Calculated properties

compound; symmetry; case; method; calculated energy gap [eV]; expt.
Al₂SeS; -; atomically thin sheet, in-plane strain: +1%, biaxial; r²SCAN; 2.29; -
LiF₂H; R3̄m, no. 166; under biaxial strain of +2% in the (0001) plane; GW (G₀W₀@PBE); 12.28; -
CdVO3; P4mm; on the lattice of PbVO3; GGA-PBE; 0.00; -
alpha-PbO; P4/nmm, no. 129; -; HSE06@PBE; 1.98; band gap = 1.9 eV (tetragonal, indirect)
10H-ZnS; P63mc; -; r²SCAN; 2.73; ZnS (phase not stated): band gap = 3.66 eV (300 K)
chalcopyrite ZnSiAs₂; -; under biaxial strain of -3% in the (100) plane; PBEsol+U; 0.77; unstrained ZnSiAs2 (I-42d): band gap = 1.74 eV (experimental pseudodirect gap quoted from Landolt-Börnstein)
V₃TaC₄; P6̄m2, no. 187; at the lattice parameters of TaNb₃C₄; rSCAN; 0.00; -
Zr₂TiHfO₈; I4̄2m, no. 121; -; r²SCAN; 3.88; -
Al₅AsSb₄; R3m, no. 160; -; PBE+D4; 0.43; -
Sc2CrN2O2; P-6m2; -; HSE06; 0.00; -
ZnN₄H₈Br₂; C2/m, no. 12; -; HSE06@PBE; 5.70; -
Ge₂As₂Te₅; P3̄m1, no. 164; under an applied pressure of 2 GPa; rev-vdW-DF2; 0.19; -